First-principles data

tetragonal Sr4Cd4SiGe3 (#107) by PBEsol => lowest optical phonon at the zone centre (negative if imaginary) 64.58 cm⁻¹
tetragonal Lu2SbO2 (#139) by HSE06 => lowest optical phonon at the zone centre (negative if imaginary) 57.86 cm⁻¹
orthorhombic HfTiPd2W2 (#44), uniaxially strained by +1.5% along [010] by rev-vdW-DF2 => density of states within about 0.2 eV of the Fermi level 1.127 states/eV per atom, energy relative to the unstrained cell 3.161 meV/atom, uniaxial stress, positive in tension 3.603 GPa
wurtzite BAs (P63mc), at 16 GPa by PBEsol => volume 12.4 Å³/atom; vs expt.: BAs (F-43m) at ambient pressure: volume 13.63 Å³/atom (diffraction)
CdAu2GeS2Se2 (C2) by rMGGAC => calculated band gap 1.55 eV
hcp Hf (#194), -1% biaxial strain parallel to (10-10) by r2SCAN => phonon-limited resistivity at 300 K 27.1 μΩ cm; vs expt.: unstrained Hf (hcp, P63/mmc): resistivity 35.1 μΩ cm (298 K)
tetragonal Pd2Ni4Zn5Cd (#139) by rev-vdW-DF2 (remark: doubtful: it includes the strain energy of another functional's geometry) => formation energy -0.28 eV/atom
hexagonal WTe2 (#187) by rVV10 => highest zone-centre vibration of the computed cell 229.0 cm⁻¹
TiIrCu (Cmcm) by r2SCAN => formation energy -0.54 eV/atom
TlCdFBr2 (P21/m), +1% biaxial strain in the (001) plane by r2SCAN+rVV10 => lattice constant a 8.009 Å, lattice constant b 4.081 Å, density 6.108 g/cm³, mean distance to the nearest neighbour 2.511 Å, shortest distance from Br to its first shell of neighbours 2.724 Å, longest distance from Br to its first shell of neighbours 2.843 Å
tetragonal Nb2IrCu (#123) by SevenNet-0 (machine-learned potential) (remark: doubtful: it relaxed to a cell whose proportions differ from the given one's by over 8%) => volume 15.6 Å³/atom
rhombohedral Ba4N2FI (#166) by PET-MAD-S 1.6 (machine-learned potential) (remark: without LO-TO splitting) => highest zone-center phonon frequency 388 cm-1
rhombohedral InAl4AsSb4 (#160) by PET-OMat-S (machine-learned potential) => lowest optical phonon at the zone centre (negative if imaginary) 30.67 cm⁻¹
anti-CdI2-type Ta2C by HISS => volume 13.6 Å³/atom; vs expt.: volume 13.77 Å³/atom (293 K, diffraction)
trigonal CaOsRuO6 (#149) by PBEsol+SOC => net magnetic moment 0.00 μB/atom
Mg2Cd2Te3S (Pm) by PBEsol => formation energy -0.64 eV/atom
hexagonal Mg2Y (#191) by HISS => elastic Debye temperature 356.7 K
BaSn2Te3 (P-3m1) by PBEsol (remark: without LO-TO splitting) => highest zone-center phonon frequency 133 cm-1
A15 Cr3Si, -3.6% biaxial strain parallel to (001) by PET-OMat-S (machine-learned potential) => volume 10.9 Å³/atom; vs expt.: unstrained Cr3Si (Pm-3n): volume 11.81 Å³/atom (diffraction)
tetragonal Mg3YAu4 (#123), at the lattice parameters of Mg3YPd4 by HSE06 => calculated band gap 0.00 eV
tetragonal Co3CuAl2 (#99), +3% equibiaxial strain in (001), other strain components zero by r2SCAN => net magnetic moment 0.71 μB/atom
orthorhombic MgSiAs2 (#33) by PBEsol => bulk modulus 62 GPa
CaYRh2 (P4/mmm) by r2SCAN => volume 19.8 Å³/atom
Sc2PdCu2 (I4/mmm) by r2SCAN => lowest optical phonon at the zone centre (negative if imaginary) 112.4 cm⁻¹